Simulation summary

[PBEsol+D3(BJ)] Sr3BPO3 in P63/mmc: V/N = 18 A^3/atom [observed: volume 19.02 Å³/atom (diffraction)]
[PET-OMat-S (machine-learned potential)] BeCd3Te4 in No. 121: V/N = 32 A^3/atom
[DFT-r2SCAN] rock-salt SrO in Fm-3m, +2.25% uniaxial strain along [001]: V/N = 18 A^3/atom [observed: unstrained SrO (Fm-3m): volume 17.18 Å³/atom (diffraction)]
[DFT-r2SCAN] TaAu3 in No. 187: V/N = 18 A^3/atom
[WC] Li2TiF6 in No. 162: V/N = 10 A^3/atom [observed: Li2TiF6 (P42/mnm): volume 10.64 Å³/atom (diffraction)]
[DFT-r2SCAN] Li2GeO3 in Cmc21: V/N = 11 A^3/atom [observed: volume 10.66 Å³/atom (diffraction)]
[DFT (LDA)] YScAg4 in No. 12, (010) in-plane biaxial strain of +1%: V/N = 19 A^3/atom
[DFT-PBEsol] ScPdSi in No. 194: V/N = 16 A^3/atom